Computed values

According to PBE, CuMnO2 (space group C2/m) has an a-axis lattice constant of 5.710 Å, a b-axis lattice constant of 2.884 Å, a lattice parameter c of 5.920 Å and a unit-cell angle β of 103.69 degrees. Experimentally, it has a = 5.592, b = 2.883, c = 5.892 Å (on the paper's own axes). According to r²SCAN+rVV10, L21 AlCo2Ti has an a-axis lattice constant of 5.805 Å. Measurements on it find a = 5.849 Å. At the revTPSS level, RbPb2Br5 (space group I4/mcm) shows an a-axis lattice constant of 8.430 Å and a lattice parameter c of 15.129 Å. Experimentally, it has a = 8.445, c = 14.593 Å (tetragonal (NH4)Pb2Br5 type, 300 K, synchrotron X-ray powder diffraction). According to r²SCANh, B1 NZr has an a-axis lattice constant of 4.576 Å. When it is measured, a = 4.577 Å (fcc). According to r²SCAN+rVV10, rock-salt BaSe (space group #225) has an a-axis lattice constant of 6.608 Å. Experiment gives it a = 6.6 Å (cubic, 298 K). According to PBE0, Cu3Au-type Cu3Pd has an a-axis lattice constant of 3.712 Å. In the lab, Cu3Pd (Pm-3m) shows a = 3.65 Å (L1_2). According to PBE, Pb2NbO2(SeO3)2Cl (space group P21) has an a-axis lattice constant of 8.933 Å, a b-axis lattice constant of 5.496 Å and a unit-cell angle β of 112.89 degrees. At the PBE level, half-Heusler MnPtSn (space group #216) shows an a-axis lattice constant of 6.217 Å. When MnPtSn (F-43m) is measured, a = 6.264 Å (diffraction). At the vdW-DF-cx level, ferrite (Fe) shows an a-axis lattice constant of 2.795 Å. Experimentally, it has a = 2.866 Å (bcc). According to rev-vdW-DF2, Heusler Co2GeMn has an a-axis lattice constant of 5.696 Å. Measurements on Co2GeMn (Fm-3m) find a = 5.743 Å (L2_1 full Heusler). At the BLYP level, gamma′-Ni3Al (space group Pm-3m) shows an a-axis lattice constant of 3.614 Å. Measurements on Ni3Al (Pm-3m) find a = 3.566 Å (L1_2). At the BEEF-vdW level, CsCl-type GaRh shows an a-axis lattice constant of 3.053 Å. In the lab, GaRh (Pm-3m) shows a = 3.006 Å (B2). According to rVV10, FeBr2 (space group P-3m1) has an a-axis lattice constant of 3.749 Å and a lattice parameter c of 6.149 Å. Measurements on it find a = 3.772 Å (CdI2 type). According to BLYP, ClLiO4 (space group #62) has an a-axis lattice constant of 8.830 Å, a b-axis lattice constant of 7.158 Å and a lattice parameter c of 5.018 Å. Measurements on ClLiO4 (Pnma) find a = 8.645, b = 6.851, c = 4.825 Å (173 K, diffraction, on the paper's own axes). According to HSE06, Pb3O4 (space group P42/mbc) has an a-axis lattice constant of 8.951 Å and a lattice parameter c of 6.599 Å. Measurements on it find a = 8.815, c = 6.565 Å (minium, 298 K, X-ray diffraction). According to PBEsol, As2Cd3 (space group #142) has an a-axis lattice constant of 12.602 Å and a lattice parameter c of 25.430 Å. When As2Cd3 (I41/acd) is measured, a = 12.67, c = 25.48 Å (α, body-centered tetragonal, single crystal, X-ray Weissenberg photographs). At the optB86b-vdW level, AsCV2 MAX phase shows an a-axis lattice constant of 3.095 Å and a lattice parameter c of 11.322 Å. In experiments on it, a = 3.113 Å (powder, X-ray diffraction). At the r²SCAN+D3 level, orthorhombic Ni2Si shows an a-axis lattice constant of 4.891 Å, a b-axis lattice constant of 3.684 Å and a lattice parameter c of 6.976 Å. In experiments on it, a = 4.99, b = 3.72, c = 7.06 Å (diffraction, on the paper's own axes). At the vdW-DF2 level, huebnerite MnO4W shows an a-axis lattice constant of 4.848 Å, a b-axis lattice constant of 5.911 Å, a lattice parameter c of 5.103 Å and a unit-cell angle β of 90.93 degrees. Measurements on MnO4W (P2/c) find a = 4.83, b = 5.76, c = 4.998 Å (300 K, neutron powder diffraction, on the paper's own axes). According to SCAN, γ-Ag2WO4 (space group Fd-3m) has an a-axis lattice constant of 9.319 Å. Experiment gives Ag2WO4 (Fd-3m) a = 9.335 Å (powder X-ray diffraction). At the vdW-DF-cx level, skutterudite As3Rh shows an a-axis lattice constant of 8.476 Å. When it is measured, a = 8.451 Å (skutterudite, 298 K). According to vdW-DF2, alpha-As2Te3 (space group #12) has an a-axis lattice constant of 15.337 Å, a b-axis lattice constant of 4.233 Å, a lattice parameter c of 10.796 Å and a unit-cell angle β of 96.61 degrees. Experiment gives it a = 14.4 Å (300 K, on the paper's own axes). At the PBEsol level, L21 HfRu2Sn shows an a-axis lattice constant of 6.369 Å. At the r²SCAN+D3 level, monoclinic Al13Fe4 shows an a-axis lattice constant of 15.264 Å, a b-axis lattice constant of 7.967 Å, a lattice parameter c of 12.286 Å and a unit-cell angle β of 107.74 degrees. Experimentally, it has a = 15.495, b = 8.084, c = 12.491 Å (monoclinic, powder XRD, on the paper's own axes). According to LAK, Ag2Lu (space group #139) has an a-axis lattice constant of 3.713 Å and a lattice parameter c of 9.420 Å. Measurements on it find a = 3.628, c = 9.113 Å (MoSi2 type). According to vdW-DF2, BaFe2Se3 (space group Pnma) has an a-axis lattice constant of 12.540 Å, a b-axis lattice constant of 5.508 Å and a lattice parameter c of 9.629 Å. In experiments on BaFe2Se3 (Pnma), a = 11.883, b = 5.414, c = 9.141 Å (5 K, diffraction, on the paper's own axes). At the optB86b-vdW level, AuLa (space group #62) shows an a-axis lattice constant of 7.531 Å, a b-axis lattice constant of 4.854 Å and a lattice parameter c of 5.918 Å. When it is measured, a = 7.605 Å (single crystal, 295 K, single-crystal X-ray diffraction, on the paper's own axes). According to r²SCAN, B20 FeGe (space group P213) has an a-axis lattice constant of 4.723 Å. In experiments on FeGe (P213), a = 4.7 Å (B20). At the vdW-DF-cx level, LaAuSb2 (space group P4/nmm) shows an a-axis lattice constant of 4.441 Å and a lattice parameter c of 10.329 Å. Experimentally, it has a = 4.436, c = 10.432 Å (diffraction). At the vdW-DF2 level, B4Fe3GdO12 (space group #155) shows an a-axis lattice constant of 9.749 Å and a lattice parameter c of 7.817 Å. When it is measured, a = 9.52, c = 7.544 Å (trigonal huntite type, single crystal, 293 K, hexagonal setting, single-crystal X-ray diffraction). At the optB88-vdW level, monoclinic CrO4Sr shows an a-axis lattice constant of 6.757 Å, a b-axis lattice constant of 7.415 Å, a lattice parameter c of 8.615 Å and a unit-cell angle β of 126.68 degrees. As measured, CrO4Sr (P21/c) has a = 7.065, b = 7.376, c = 6.741 Å (monazite-type, P21/n setting, powder XRD, on the paper's own axes). At the vdW-DF2 level, ZrSiO4 (space group I41/amd) shows an a-axis lattice constant of 6.735 Å and a lattice parameter c of 6.123 Å. In the lab, it shows a = 6.604, c = 5.979 Å (zircon, 298 K, X-ray diffraction).